DFT results

Zr<sub>2</sub>WVO<sub>8</sub> in Cmmm, #65 | r²SCAN+rVV10 | ΔH<sub>f</sub> -3.0 eV/atom
IrPtO<sub>4</sub> in P-3m1, #164, (0001)-plane biaxial strain: -1.6% | PBE+D3(BJ) | calculated bandgap energy 0.0 eV
InScO<sub>3</sub> in R3c, #161, 5 GPa | GLLB-SC | calculated bandgap energy 5.4 eV
Ge<sub>5</sub>SiN<sub>8</sub> in R-3m, #166, uniaxial [1-100] strain of -3.6% | DFT (LDA) | total energy per atom referenced to zero strain 19.48 meV/atom | σ (uniaxial, tension positive) -18.67 GPa
cubic perovskite RbPbCl3 in Pm-3m | HSE06@PBE | calculated bandgap energy 2.6 eV
vacancy-ordered double perovskite cesium tin(IV) chloride in Fm-3m, #225, (110)-plane biaxial strain: -3% | DFT-PBE (remark: without LO-TO splitting) | top zone-centre optical mode 285 1/cm; vs expt.: unstrained Cs2SnCl6 (vacancy-ordered double perovskite, Fm-3m): highest zone-centre phonon 308 cm⁻¹ (powder, Raman spectroscopy)
AlBN2 in P3m1, -4.5% biaxial strain in the (0001) plane | DFT-PBEsol | unit-cell edge length a 2.723 Å | lattice parameter c 4.741 Å | ρ 3.590 g/cc | mean nearest-neighbour distance 1.615 Å | d<sub>min</sub>(N–first shell) 1.517 Å | longest center-to-vertex distance in the N coordination polyhedron 1.887 Å
Ga4P3Sb in Amm2, +1.5% uniaxial strain along [100], other dimensions held | DFT-PBE | total energy per atom referenced to zero strain 1.838 meV/atom | σ (uniaxial, tension positive) 1.831 GPa
Co3NiAl4 in R3 | PET-OMat-S (machine-learned potential) | G<sub>VRH</sub> 68.50 GPa | Hill-averaged Young's modulus 179.2 GPa | C11 241.1 GPa | C12 113.2 GPa | C13 110.5 GPa | C33 249.7 GPa
Li2TiWF12 in R-3m | PET-MAD-S 1.6+D3(BJ) (machine-learned potential) | average volume per atom 15 Å³/atom
Th3In5 in Cmcm | DFT-r2SCAN | ΔH<sub>f</sub> -0.5 eV/atom
PdCd<sub>3</sub> in Pm-3m, #221 | DFT-PBEsol | VRH Poisson's ratio 0.370 | polycrystalline longitudinal sound velocity 3.787 km s⁻¹ | transverse elastic wave velocity in the polycrystal 1.719 km s⁻¹ | elastic-constant Debye temperature T<sub>D</sub> 220.3 K
BiAlO3 in R3m | MACE-MPA-0+D3(BJ) (machine-learned potential) | average volume per atom 13 Å³/atom
CdSnO<sub>2</sub> in P4mm, #99 | DFT (LDA) | average volume per atom 16 Å³/atom
Ba<sub>2</sub>ZrTiO<sub>6</sub> in P4mm, #99, (001)-plane biaxial strain: -1.5% | B3LYP | calculated bandgap energy 4.4 eV; vs expt.: unstrained Ba2ZrTiO6 (alloy, Pm-3m): band gap 3.3 eV (diffuse reflectance)
AlB<sub>7</sub>N<sub>8</sub> in Cm, #8, 4 GPa | PBE+D3(BJ) (remark: doubtful) | hole eff. mass (directional harmonic avg.) 1.092 m₀